{"compound": "Bi1 Cl6 Co1 Rb1", "space_group": "P312, trigonal", "system": "ferromagnetic", "method": "r²SCAN", "largest spin moment on one atom [μB]": 2.603}
{"compound": "La3Cu2Sn4", "space_group": "C2/m", "system": "+2% biaxial strain in the (100) plane", "method": "HSE06", "volume [Å³ per atom]": 27}
{"compound": "Mg6 W1", "space_group": "Fm-3m, cubic", "method": "revTPSS", "density of states within about 0.2 eV of the Fermi level [states/eV per atom]": 1.108}
{"compound": "Cd6 S2 Se1 Te3", "space_group": "Cm, monoclinic", "system": "+2% isotropic strain within the (001) plane", "method": "Stillinger-Weber (force field)", "volume [Å³ per atom]": 30}
{"compound": "Co2 O4 Pd1 Si1", "space_group": "Fmm2, orthorhombic", "system": "-3% isotropic strain within the (001) plane", "method": "HSE06", "net magnetic moment [μB per atom]": 0.8}
{"compound": "CsNiIrCl6", "space_group": "P312", "method": "HLE17", "net magnetic moment [μB per atom]": 0.2}
{"compound": "MgHgS2", "space_group": "P3m1", "method": "r²SCAN", "hole mass (harmonic mean over directions) [m_e]": 0.389}
{"compound": "Bi2 K1 O6 Ru1", "space_group": "R3, rhombohedral", "method": "SevenNet-l3i5 (machine-learned potential)", "lowest optical phonon at the zone centre (negative if imaginary) [cm⁻¹]": 50.86}
{"compound": "Se5 Sn1 Zn4", "space_group": "I4/mmm, tetragonal", "method": "HSE06", "density of states within about 0.2 eV of the Fermi level [states/eV per atom]": 0.134}
{"compound": "Ir1 Pd1 Pt2 Si4", "space_group": "Pm, monoclinic", "system": "+2% isotropic strain within the (010) plane", "method": "LDA", "density of states within about 0.2 eV of the Fermi level [states/eV per atom]": 0.219, "energy relative to the unstrained cell [meV/atom]": 7.605, "mean in-plane stress, positive in tension [GPa]": 4.108}
{"compound": "Ga1 Mg4 Pb1 Pt2", "space_group": "P-6m2, hexagonal", "method": "r²SCAN", "reflectance at 589 nm [%]": 55.02, "refractive index at 589 nm": 3.095, "extinction coefficient at 589 nm": 3.280, "extinction coefficient at 193 nm": 1.940}
{"compound": "Ga1 In1 N1 Sb1", "space_group": "Pmmm, orthorhombic", "method": "PBEsol", "density of states within about 0.2 eV of the Fermi level [states/eV per atom]": 0.560, "mean Fermi velocity [10⁵ m/s]": 6.363}
{"compound": "Mo1 S4 Sr1", "space_group": "I41/amd, tetragonal", "method": "TASK", "hole mass (harmonic mean over directions) [m_e]": 2.213}
{"compound": "Cu3 Fe1 S4", "space_group": "I-42m, tetragonal", "method": "r²SCAN", "volume [Å³ per atom]": 18}
{"compound": "Ge5Te7", "space_group": "C2/m", "method": "vdW-DF-cx", "calculated band gap [eV]": 0.0}
{"compound": "Cu2 O4 Sn1 Zn1", "space_group": "P-1, triclinic", "system": "ordered P-1 structure", "method": "HSE06", "volume [Å³ per atom]": 13}
{"compound": "CuAgPO3", "space_group": "Pc", "method": "HSE06", "mean electron effective mass [electron masses]": 1.56}
{"compound": "As2 In5 N3", "space_group": "R3m, rhombohedral", "method": "PET-OMat-S (machine-learned potential)", "shear modulus (Hill average) [GPa]": 26.32, "Young's modulus (Hill average) [GPa]": 70.54, "elastic constant C11 [GPa]": 105.4, "elastic constant C12 [GPa]": 55.06, "elastic constant C13 [GPa]": 50.59, "elastic constant C33 [GPa]": 141.8}
{"compound": "Ag4 Mg1 Ti1", "space_group": "Cmmm, orthorhombic", "method": "r²SCAN", "lattice constant a [Å]": 4.806, "lattice constant b [Å]": 8.849, "lattice constant c [Å]": 4.827, "density [g/cm³]": 8.147, "mean distance to the nearest neighbour [Å]": 2.808, "shortest distance from Ag to its first shell of neighbours [Å]": 2.803}
{"compound": "Ge1 Se2", "space_group": "I-42d, tetragonal", "system": "at a pressure of 8 GPa", "method": "HSE06", "lattice constant a [Å]": 5.182, "lattice constant c [Å]": 9.956, "density [g/cm³]": 5.729, "mean distance to the nearest neighbour [Å]": 2.330, "shortest distance from Se to its first shell of neighbours [Å]": 2.330, "longest distance from Se to its first shell of neighbours [Å]": 2.330, "experimental value": "Ge1 Se2 (I-42d) at ambient pressure: a = 5.731, c = 9.691 Å (powder X-ray diffraction); Ge1 Se2 (amorphous) at ambient pressure: density 4.16 g/cm³ (293 K)"}
{"compound": "Ba2 S2 Te2 Zr1", "space_group": "I4/mmm, tetragonal", "system": "-3% strain applied along the [001] axis", "method": "HSE06", "calculated band gap [eV]": 0.5}
{"compound": "rock-salt TiC", "space_group": "Fm-3m, cubic", "system": "+1% strain applied along the [110] axis", "method": "HSE06", "calculated band gap [eV]": 0.0}
{"compound": "Ag2 Al1 Bi1 Se4", "space_group": "C2/m, monoclinic", "method": "PET-OMat-S (machine-learned potential)", "bulk modulus [GPa]": 57}
{"compound": "Al1 Au1 Mn1 Ni1", "space_group": "Pmmm, orthorhombic", "method": "PBEsol", "remark": "not the ground state", "net magnetic moment [μB per atom]": 0.8}
{"compound": "Al2 I6 Sn1", "space_group": "R3, rhombohedral", "method": "rev-vdW-DF2", "formation energy [eV per atom]": -0.8}
{"compound": "Cd1 O5 Zn4", "space_group": "I4/mmm, tetragonal", "system": "under biaxial strain of +2% in the (001) plane, other dimensions fixed", "method": "SCAN+rVV10", "calculated band gap [eV]": 0.4}
{"compound": "GdH3", "space_group": "P63/mmc", "system": "+2% biaxial strain in the (0001) plane, other dimensions held", "method": "mBEEF", "net magnetic moment [μB per atom]": 1.8}
{"compound": "C3H5AuClN", "space_group": "P21/m, monoclinic", "method": "r2SCAN+D3(BJ)", "shortest distance from H to its first shell of neighbours [Å]": 1.088, "longest distance from H to its first shell of neighbours [Å]": 1.093}
{"compound": "In1 La1 Se4 Tl1 Y1", "space_group": "P2/m, monoclinic", "method": "PET-MAD-S 1.6 (machine-learned potential)", "formation energy [eV per atom]": -1.6}
{"compound": "Ag1 In1 Se2", "space_group": "Amm2, orthorhombic", "method": "HSE06", "remark": "doubtful: it includes the strain energy of another functional's geometry", "formation energy [eV per atom]": -0.5, "experimental value": "Ag1 In1 Se2 (I-42d): formation enthalpy -241.8 kJ/mol"}
{"compound": "Mg1 Se1 Te5 Zn5", "space_group": "P3m1, trigonal", "method": "PET-OMat-S (machine-learned potential)", "elastic constant C44 [GPa]": 15.60, "Poisson's ratio (Hill average)": 0.306, "longitudinal speed of sound in a polycrystal [km/s]": 3.640, "transverse speed of sound in a polycrystal [km/s]": 1.924, "elastic Debye temperature [K]": 208.0}
{"compound": "Bi1 Cu1 S1", "space_group": "P1, triclinic", "method": "PBEsol+SOC", "remark": "doubtful: it includes the strain energy of another functional's geometry", "formation energy [eV per atom]": -0.1}